Calculated properties

1. ordered Ba₀.₅Sr₀.₅PdPb₃ [No. 38]: MACE-MPA-0 (machine-learned potential) highest zone-center phonon frequency of the computed cell 135.0 cm⁻¹, mixing energy relative to SrPdPb₃ and BaPdPb₃ in the I4mm structure 0.560 meV/atom
2. SbTeI [No. 12]: r²SCAN+D3(BJ) lattice constant a 13.89 Å, b-axis length 4.255 Å, cell parameter along the c axis 9.377 Å [experimental value: a = 13.698, b = 4.229, c = 9.191 Å (monoclinic, single crystal, single-crystal XRD, on the paper's own axes)]
3. CoNiB [No. 43], (010) surface, 6.9 Å film: PBEsol work function 5.38 eV
4. MnS₂ [No. 6], neutral Cuᵢ defect, 24-atom cell, Mn-rich: rVV10 formation enthalpy 0.15 eV
5. Mg₂Rh₂Zn [No. 127], neutral Mg_Zn defect, 40-atom cell, from the pure elements: r²SCAN+SOC (remark: doubtful: it includes the strain energy of another functional's geometry) formation enthalpy 0.31 eV
6. Ba₃YFe₂O₉ [No. 164], neutral Baᵢ defect, 30-atom cell, from the pure elements: r2SCAN formation enthalpy 3.99 eV
7. Pd₈AuSn₂ [No. 71], (010) surface, 10.8 Å film: PBEsol DOS within ~0.2 eV of EF 0.481 states/eV per atom
8. CdO, slab cut parallel to the (101̄0) plane, about 13 Å thick, with Se for the outermost O: r2SCAN work function 5.06 eV
9. CdMn2Br6 [P-31m], sheet, 1 layer: HISS total magnetic moment per atom 1.11 μB/atom
10. TaNi₁₄Ga [No. 123], neutral V_Ni defect (site 2 of 5), 32-atom cell, from the pure elements: PET-OMat-S (machine-learned potential) formation enthalpy 1.25 eV
11. La₂NiGaSi₂ [No. 44]: HSE03 DOS within ~0.2 eV of EF 0.432 states/eV per atom
12. Hf₅Te₄ [No. 87], Y_Hf defect (12-fold site), 20% Y: r²SCAN+SOC DOS within ~0.4 eV of EF 0.673 states/eV per atom
13. Y₂Sc₄O₉ [No. 8], neutral Oᵢ defect, 30-atom cell, from the pure elements: r2SCAN formation enthalpy 1.12 eV
14. MgSc2Pd3 [P4/mmm]: r²SCAN+D3(BJ) V/N 16.9 Å³/atom
15. K3Ag3Sb2 [R-3m]: HSE06 calculated largest energy gap near the Fermi level 1.795 eV, calculated energy gap between occupied and unoccupied states 1.795 eV
16. Li₃MgW₂Pd₁₈ [No. 107]: MACE-MPA-0 (machine-learned potential) Voigt–Reuss–Hill shear modulus 58.20 GPa, isotropic Young's modulus in the Voigt–Reuss–Hill (VRH) scheme 151.9 GPa, highest zone-center phonon frequency of the computed cell 339.8 cm⁻¹, mixing energy relative to Mg₂WPd₉ and Li₂WPd₉ in the P4/mmm structure 0.090 meV/atom, Poisson's ratio from the Hill-averaged bulk and shear moduli 0.305, aggregate compressional wave velocity VP 4.421 km/s